{"formula": "BiSb3Se4Te2", "sg": "Pm", "case": "atomically thin sheet, 2L", "xc": "DFT (LDA)", "remark": "doubtful", "electron affinity χ [eV]": 4.93}
{"formula": "zinc-blende GaP", "sg": "F-43m", "case": "(110)-oriented surface, thickness t = 17.3 Å", "xc": "rSCAN", "electron affinity χ [eV]": 4.31, "experiment": "electron affinity 3.74 eV ((110) face, photoemission ionisation energy less the band gap)"}
{"formula": "Ga3Al2As3Sb2", "sg": "I-4m2", "case": "(100) surface, 4.2 Å film", "xc": "DFT (LDA)", "electron affinity χ [eV]": 4.06}
{"formula": "Cd2CaP2", "sg": "P-3m1", "case": "(11-20)-oriented surface, thickness t = 8.6 Å", "xc": "PBEsol+D3(BJ)", "electron affinity χ [eV]": 3.65}
{"formula": "GaIn4As2Sb3", "sg": "R3m", "case": "(11-20)-oriented surface, thickness t = 6.8 Å", "xc": "DFT-PBE", "electron affinity χ [eV]": 4.34}
{"formula": "diamond cubic Si", "sg": "Fd-3m", "case": "(001)-oriented surface, 8.2-Å-thick slab passivated with hydrogen", "xc": "AM05", "electron affinity χ [eV]": 3.65}
{"formula": "BiSb3Se6", "sg": "Cm", "case": "atomically thin sheet, 1 ML", "xc": "DFT (LDA)", "electron affinity χ [eV]": 5.25}
{"formula": "VOCl", "sg": "Pmmn", "case": "atomically thin sheet, 1 ML", "xc": "r²SCAN+rVV10", "electron affinity χ [eV]": 5.46}
{"formula": "In2AlSb3", "sg": "P3m1", "case": "(11-20) surface, 9.1 Å film", "xc": "DFT-r2SCAN", "electron affinity χ [eV]": 3.84}
{"formula": "ZnWO4", "sg": "P2/c", "case": "(001) surface, 5.0 Å film", "xc": "DFT-PBE", "electron affinity χ [eV]": 3.94}
{"formula": "HgCd4Te5", "sg": "Imm2", "case": "(100)-oriented surface, thickness t = 6.9 Å", "xc": "DFT-PBEsol", "electron affinity χ [eV]": 3.85}
{"formula": "Pb3SSeTe", "sg": "P3m1", "case": "(11-20)-oriented surface, thickness t = 6.6 Å", "xc": "DFT-PBE", "electron affinity χ [eV]": 3.93}
{"formula": "In2BrI", "sg": "Amm2", "case": "sheet, 3 layers", "xc": "HSE06@PBE", "remark": "doubtful", "electron affinity χ [eV]": 3.19}
{"formula": "As2Te3", "sg": "C2/m", "case": "sheet, 1 layer", "xc": "PBE+D3", "electron affinity χ [eV]": 4.05}
{"formula": "In2O3", "sg": "C2/m", "case": "(100)-oriented surface, thickness t = 17.4 Å", "xc": "DFT-PBEsol", "electron affinity χ [eV]": 5.69, "experiment": "In2O3 (Ia-3): electron affinity 4.45 eV"}
{"formula": "AlGa3N4", "sg": "Cm", "case": "(010)-oriented surface, thickness t = 6.4 Å", "xc": "DFT-PBE", "electron affinity χ [eV]": 3.93}
{"formula": "InYN2", "sg": "I41/amd", "case": "(001)-oriented surface, thickness t = 4.6 Å", "xc": "DFT-HSE06", "remark": "doubtful: the step to a band edge, which was taken from another method's bands, may not hold here", "electron affinity χ [eV]": 3.71}
{"formula": "wurtzite MgO", "sg": "P63mc", "case": "(10-10) surface, 5.7 Å film", "xc": "DFT-PBEsol", "electron affinity χ [eV]": 2.63, "experiment": "MgO (rocksalt, Fm-3m): electron affinity 0.85 eV (300 K)"}
{"formula": "Ca2SbCl", "sg": "P3m1", "case": "(11-20)-oriented surface, thickness t = 4.6 Å", "xc": "DFT (LDA)", "electron affinity χ [eV]": 3.07}
{"formula": "MoPtS3Se", "sg": "Pm", "case": "sheet, 1 layer", "xc": "optB88-vdW", "remark": "doubtful", "electron affinity χ [eV]": 5.54}
{"formula": "ZnMgO2", "sg": "P3m1", "case": "(11-20)-oriented surface, thickness t = 6.5 Å", "xc": "DFT-PBEsol", "electron affinity χ [eV]": 3.56}
{"formula": "LiBSe2", "sg": "P3m1", "case": "(11-20)-oriented surface, thickness t = 8.8 Å", "xc": "DFT-PBE", "electron affinity χ [eV]": 3.14}
{"formula": "Ta2O5", "sg": "Cmmm", "case": "(110)-oriented surface, thickness t = 7.4 Å", "xc": "DFT-PBEsol", "electron affinity χ [eV]": 3.95, "experiment": "Ta2O5 (phase not stated): electron affinity 3.2 eV"}
{"formula": "alpha-GeTe", "sg": "R3m", "case": "(11-20) surface, 8.5 Å film", "xc": "DFT (LDA)", "electron affinity χ [eV]": 4.28, "experiment": "GeTe (R3m): electron affinity 4.2 eV (2e+20 carriers per cm³, from Al-Al2O3-GeTe junction, tunnelling)"}
{"formula": "ZrSSe", "sg": "P3m1", "case": "atomically thin sheet, 5L", "xc": "HSE06@PBE", "remark": "doubtful", "electron affinity χ [eV]": 4.73}
{"formula": "BiSbTe3", "sg": "R3m", "case": "sheet, 1 layer", "xc": "DFT (LDA)", "electron affinity χ [eV]": 4.51}
{"formula": "Ga2S3", "sg": "R-3c", "case": "(11-20)-oriented surface, thickness t = 12.4 Å", "xc": "DFT-PBE", "electron affinity χ [eV]": 5.25}
{"formula": "AlScN2", "sg": "P4/mmm", "case": "(110)-oriented surface, thickness t = 8.7 Å", "xc": "rev-vdW-DF2", "electron affinity χ [eV]": 2.54}
{"formula": "CdPTe3", "sg": "R-3", "case": "atomically thin sheet, 1 ML", "xc": "DFT-PBE", "electron affinity χ [eV]": 4.23}
{"formula": "tetragonal PtS", "case": "(101)-oriented surface, thickness t = 9.0 Å", "xc": "DFT-PBEsol", "electron affinity χ [eV]": 5.14}
{"formula": "In3NAs2", "sg": "Imm2", "case": "(100)-oriented surface, thickness t = 8.1 Å", "xc": "DFT-PBEsol", "electron affinity χ [eV]": 4.33}
{"formula": "Si3C5", "sg": "Cm", "case": "sheet, 1 layer", "xc": "rev-vdW-DF2", "remark": "doubtful", "electron affinity χ [eV]": 4.32}